First-principles data

[LDA] Cu3Ru3Ir2 (space group P-6m2, no. 187), (1+1) SL: theoretical bandgap energy = 0.0 eV
[HSE] C15 ZrV2: theoretical bandgap energy = 0.0 eV; vs experiment: band gap 0 eV (a metal, no gap)
[HISS] MgSc2O (space group R-3m): theoretical bandgap energy = 0.0 eV
[HSE06+D3] Al2SeSBrCl (space group Pm, no. 6), (2+2) SL: theoretical bandgap energy = 3.5 eV
[LDA] Fe3Ni3C2 (space group P321, no. 150), (1+1) SL: theoretical bandgap energy = 0.0 eV
[SCAN+rVV10] MnFeCo6Ga4 (space group Cmmm, no. 65), (1+1) SL: theoretical bandgap energy = 0.0 eV
[HSE] Ba2Sr2AgAuO4F2 (space group C2/m, no. 12), (4+4) SL: theoretical bandgap energy = 3.7 eV
[WC] NiAs-type ScTe (space group P63/mmc): theoretical bandgap energy = 0.0 eV
[GGA-PBEsol] Na2TiCrSe4 (space group P2/m, no. 10): theoretical bandgap energy = 0.0 eV
[LAK] Pd5Sn (space group Cmmm, no. 65): theoretical bandgap energy = 0.0 eV
[r²SCAN] W4BC (space group Pca21), 2 + 2 superlattice: theoretical bandgap energy = 0.0 eV
[HSE03] PtAuNiGa (space group P4/nmm), 1 + 1 superlattice: theoretical bandgap energy = 0.0 eV
[DD-RSH-CAM] Cs2Au2TeSe (space group C2/m, no. 12), (2+2) SL: theoretical bandgap energy = 3.1 eV
[GGA-PBEsol] FeCoRuGe (space group F-43m, no. 216), (1+1) SL: theoretical bandgap energy = 0.0 eV
[GGA-PBEsol] YSi2 (space group P6/mmm): theoretical bandgap energy = 0.0 eV; vs experiment: YSi2 (phase not stated): band gap 0 eV (metallic, no gap)
[GGA-PBEsol] hexagonal close-packed titanium: theoretical bandgap energy = 0.0 eV; vs experiment: band gap 0 eV (a metal, no gap)
[LDA] Ga2S2Te (space group I41md, no. 109): theoretical bandgap energy = 1.9 eV
[HSE] dizirconium carbide (space group P-3m1, no. 164): theoretical bandgap energy = 0.0 eV
[TPSS] V3Mo3Sn2 (space group R32, no. 155), (1+1) SL: theoretical bandgap energy = 0.0 eV
[r2SCAN+SOC] MgLaGa4 (space group F-43m, no. 216): theoretical bandgap energy = 0.0 eV
[HSE] NbWFe2Co8 (space group P-4m2, no. 115), (1+1) SL: theoretical bandgap energy = 0.0 eV
[HSE] A15 niobium-tin: theoretical bandgap energy = 0.0 eV; vs experiment: band gap 0 eV (A15, a metal, no gap)
[HSE] AgInSeS (space group Pm), 1 + 1 superlattice: theoretical bandgap energy = 0.0 eV
[MN15-L] Cs2BiSbS4 (space group R3m, no. 160), (1+1) SL: theoretical bandgap energy = 0.9 eV